[HSE06 hybrid DFT] Mn2Ti2CSi2 (space group I4/mmm): computed E_gap = 0.00 eV
[r2SCAN meta-GGA] Au5NiBi (space group P4/mmm): mean atomic volume = 19.4 Å³ per atom
[WC] Ag2SrSnSe4 (space group I-42m): density of states N(E) averaged over approximately EF ± 0.2 eV = 0.061 states/eV per atom
[r2SCAN meta-GGA] Sr2CaCoS6 (space group P21/c), magnetic moments reversed on every other (001) plane: magnetic moment = 0.00 Bohr magnetons per atom
[AM05] Cu3Ga2Sb (space group P4/mmm): mean atomic volume = 15.3 Å³ per atom
[r2SCAN meta-GGA] Mn2CoSi3 (space group Cmmm): density of states N(E) averaged over approximately EF ± 0.4 eV = 0.361 states/eV per atom, maximum spin magnetic moment on a single atom = 2.208 μ_B
[MACE-MPA-0+D3(BJ) (machine-learned potential)] Bi3SbS2Te4 (space group R3m), (0001) biaxial strain, ε = -3.6%: mean atomic volume = 29.5 Å³ per atom
[r2SCAN meta-GGA] perovskite calcium titanium trioxide (space group Pnma): computed smallest direct gap = 2.842 eV [lab value: smallest direct gap 3.5 eV (orthorhombic perovskite, Gamma-Gamma, approximate)]
[r2SCAN meta-GGA] MgAu2SiS2TeSe (space group Cc): mass density = 6.005 g/cm3, mean nearest-neighbour (NN) spacing = 2.352 Å, lattice parameter a = 11.49 Å, unit cell dimension b = 8.077 Å, unit-cell parameter c = 8.548 Å, β angle of the conventional unit cell = 90.84 °
[DFT (PBEsol)] Ca2IrNi3P4 (space group P-4m2): mean atomic volume = 14.4 Å³ per atom
[MS2] NbW2Pt2Al4 (space group C222) (remark: doubtful: the average over energy may be far from the value at the Fermi level itself, and can even change the other way): density of states N(E) averaged over approximately EF ± 0.2 eV = 0.689 states/eV per atom
[DFT (PBEsol)] Ge2SnTe4 (space group C2/m): mean atomic volume = 29.0 Å³ per atom
[r2SCAN meta-GGA] Cr2TaMoC4 (space group Cm): E_f = 0.00 eV/atom
[TM] W2CrMn3 (space group R-3m): computed E_gap = 0.00 eV
[BEEF-vdW] Ti5Zn2Al (space group I4/mmm): density of states N(E) averaged over approximately EF ± 0.2 eV = 1.087 states/eV per atom
[DFT (PBEsol)] CeCuHf2N4 (space group Cmcm): magnetic moment = 0.05 Bohr magnetons per atom
[PET-OMat-S (machine-learned potential)] Ba3Ag3Cd2InGe6 (space group F222): frequency of the lowest Γ-point optical mode (negative values denote imaginary frequencies) = 31.55 1/cm
[DD-RSH-CAM] C10H15N3O8 (space group P1): computed smallest direct gap = 8.174 eV
[DFT (PBEsol)] Cu2TiN2 (space group P-3m1): E_f = -0.45 eV/atom
[DFT (PBEsol)] lanthanum iron oxide (LaFeO3) (space group Imma), (001) biaxial strain, ε = +0.8% (remark: doubtful): mean atomic volume = 11.2 Å³ per atom [lab value: unstrained LaFeO3 (Pnma): volume 12.14 Å³/atom (275 K, diffraction)]
[r2SCAN meta-GGA] Cr3B4 (space group Immm), [001] axis strained uniaxially by -0.8%: distance from chromium to the furthest atom in its first coordination sphere = 2.319 Å, ⟨ε⊥⟩ = 0.183 %
[r2SCAN meta-GGA] PbSnHgSe3 (space group Imm2): E_f = -0.38 eV/atom
[DFT (PBEsol)] Sb3Cl14Br (space group I4/m): mean atomic volume = 29.6 Å³ per atom
[OFR2] V6MoMn (space group Cmmm): density of states N(E) averaged over approximately EF ± 0.2 eV = 1.129 states/eV per atom